## ZrCo2Ni4 in I4/mmm
PBEsol results
remark: without LO-TO splitting
top optical phonon: 344 cm-1

## monoclinic MoReS₄ in C2/m, 2D slab, 2-layer stack
r2SCAN+D3(BJ) results
mean distance to the nearest neighbour: 2.352 Å
height between the outermost atoms: 9.516 Å
mean spacing of the layers: 6.085 Å

## tetragonal Ti₂PdSi₂ in P4/mbm, neutral palladium vacancy (VPd), 30-site supercell
HSE06 results
density of states within about 0.4 eV of the Fermi level: 0.412 states/eV per atom

## cubic Ag₄GeSb₃ in Pm-3m
PET-OMat-S (machine-learned potential) results
energy of formation: 0.25 eV/atom

## VNbO4 in C2/m, (110) surface, 3.7 Å film
PBEsol+DMFT results
largest lasting moment of a d shell in the paramagnet: 1.942 μB
largest instantaneous moment of a d shell: 2.145 μB

## orthorhombic BeZnS₂(100) surface in Pna2₁, 12.4 Å thick film
SCAN+rVV10 results
ionization energy: 6.48 eV

## cubic AgCr₄AlS₈ in F-43m, neutral interstitial silver (Agᵢ), 28-site supercell
r2SCAN results
remark: not the ground state; doubtful: the moment doesn't fit the electron count, so bands are partly filled on this k-mesh
theoretical widest gap near the Fermi level: 0.666 eV
theoretical gap between filled and empty levels: 0.000 eV

## orthorhombic Ta₃TiCo₁₂ in Immm
EAM (force field) results
volume: 12.4 Å³/atom

## trigonal GeS in P3m1, 2D slab, 5-layer stack
LDA results
cleavage energy: 0.36 J/m2

## TiPtPdAu in I-4m2, (100) surface, 3.9 Å film
mBEEF results
remark: doubtful: it includes the strain energy of another functional's geometry
surface energy: 1.70 J/m2

## orthorhombic ordered MgS₀.₂₅Te₀.₇₅ in Pmm2, phosphorus dopant on a sulfur site (PS), 1 in every 4 substituted
DD-RSH-CAM results
theoretical gap between filled and empty levels: 1.603 eV
net spin moment of the cell: 1 μB
largest spin moment on one atom: 0.329 μB

## CrAl₄, (101) thin film, approximately 12 Å in thickness, {215}-oriented with respect to the parent tetragonal axes
r2SCAN results
remark: doubtful
work function: 4.22 eV

## tetragonal MgGeN₂ in I-42d, sulfur dopant on a nitrogen site (SN), 1 in every 20 substituted
HSE06 results
theoretical widest gap near the Fermi level: 3.569 eV
theoretical gap between filled and empty levels: 0.000 eV
measured: MgGeN2 (Pna21): band gap = 4.28 eV (film, optical transmittance)

## cubic Ag₄TeO₄S in P2₁3, zinc dopant on a silver site (ZnAg) (3-fold site), 1 in every 16 substituted
r2SCAN results
theoretical widest gap near the Fermi level: 1.052 eV
theoretical gap between filled and empty levels: 0.000 eV

## orthorhombic ordered Zr₀.₇₅Ti₀.₂₅O₂(010) surface in Cmmm, 10.2 Å thick film
SG4 results
ionization energy: 6.58 eV

## cubic ordered Ca₃Si₀.₅Ge₀.₅O in Fm-3m
PBEsol results
volume: 20.4 Å³/atom